Crystal	Space group	lab value	Method	Remark	Highest-frequency Γ mode without LO–TO splitting [cm⁻¹]
W<sub>2</sub>Ca<sub>3</sub>N<sub>6</sub>	I4/mmm	-	r²SCAN	has imaginary modes; without LO-TO splitting	941
SnOF<sub>2</sub>	Pca2<sub>1</sub>	-	r2SCAN+rVV10	without LO-TO splitting	684
Ge<sub>5</sub>Se<sub>6</sub>	C2/m	-	r²SCAN	has imaginary modes; without LO-TO splitting	211
TiMnBi<sub>2</sub>O<sub>6</sub>	Pm	-	r2SCAN+U	has imaginary modes; without LO-TO splitting	726
Bi<sub>4</sub>SiTe<sub>7</sub>	P-3m1	-	r2SCAN+rVV10	has imaginary modes; without LO-TO splitting	222
VMn<sub>2</sub>S<sub>6</sub>	C2/m	-	r2SCAN+rVV10	without LO-TO splitting	391
ZnBi<sub>2</sub>F<sub>8</sub>	C2/m	-	r²SCAN	without LO-TO splitting	531
ZnCa<sub>2</sub>O<sub>3</sub>	Cmc2<sub>1</sub>	-	r²SCAN	without LO-TO splitting	544
Cr<sub>2</sub>F<sub>7</sub>	Imma	-	r2SCAN+U	without LO-TO splitting	764
Fe1 Nb2 Pd1 Sn2	I4̄2d	-	r²SCAN	without LO-TO splitting	267
mitrofanovite Pt<sub>3</sub>Te<sub>4</sub>	R-3m	Pt3Te4 (R-3m): highest zone-centre phonon = 187.2 cm⁻¹ (film, Raman)	r2SCAN+rVV10	without LO-TO splitting	178
BiLa<sub>3</sub>S<sub>6</sub>	R-3	-	r2SCAN+rVV10	without LO-TO splitting	310